Compound & Symmetry & Case & Method & Remark & Result & measured \\
\hline
silicon-XII & - & -1% [0001] uniaxial strain & DFT-PBE & - & lattice parameter a 9.476 angstrom; cell parameter along the c axis 5.607 angstrom; mass per unit volume 2.567 g/cm^3; mean nearest-neighbor separation 2.367 angstrom; distance from silicon to the closest atom in its first coordination shell 2.362 angstrom; longest center-to-vertex distance in the Si coordination polyhedron 2.427 angstrom & unstrained Si (cubic, Fd-3m): density 2.33 g/cm³ (298 K) \\
In$_2$GaP$_3$ (indium gallium phosphide) & Imm2, orthorhombic & - & PET-MAD-S 1.6 (machine-learned potential) & - & volume per atom 23.8 Å3/atom & - \\
CuCo$_2$InO$_4$ (copper cobalt indium oxide) & C2/m, monoclinic & - & DFT-PBEsol & - & distance from copper to the closest atom in its first coordination shell 2.043 angstrom; longest center-to-vertex distance in the Cu coordination polyhedron 2.043 angstrom & - \\
rock-salt sodium bromide & - & - & DFT-PBEsol & without LO-TO splitting & top zone-centre optical mode 137 1/cm & NaBr (Fm-3m): highest zone-centre phonon 135 cm⁻¹ (film, far-infrared transmission) \\
SiC (silicon carbide) & I-4m2, tetragonal & - & DFT-r2SCAN & - & volume per atom 10.7 Å3/atom & SiC (R3m): volume 10.35 Å³/atom (diffraction) \\
C (carbon) & Fmmm, orthorhombic & shear strain of +3% between the [010] and [001] directions & GFN1-xTB (tight binding) & - & strain energy -0.016 meV/atom; shear component of the stress tensor -0.018 GPa & - \\
GeO$_6$Sr$_2$Zr & Fm-3m, cubic & - & DFT-PBEsol & without LO-TO splitting & top zone-centre optical mode 826 1/cm & - \\
HfS$_2$Se$_2$Ti & - & two-dimensional crystal, biaxial in-plane strain ε = +2% & MS2 & - & VBM depth below vacuum 5.76 eV & - \\
SeTe$_3$W$_2$ & P-6m2, hexagonal & P3m1-ordered, unlike-pair fraction 0% & rVV10 & - & volume per atom 25.2 Å3/atom & - \\
CdSeTeZn & R3m, rhombohedral & shear strain of +3.6% between the [1-100] and [0001] directions & PBE+D3(BJ) & - & calculated VBM–CBM gap 0.75 eV & - \\
SrPbSe$_2$ (strontium lead selenide) & R-3m, rhombohedral & - & DFT-PBE & - & formation enthalpy -1.30 eV per atom & - \\
CaHfV$_2$O$_8$ (calcium hafnium vanadium oxide) & I-4m2, tetragonal & - & PBE+U & - & lattice parameter a 7.064 angstrom; cell parameter along the c axis 6.201 angstrom & - \\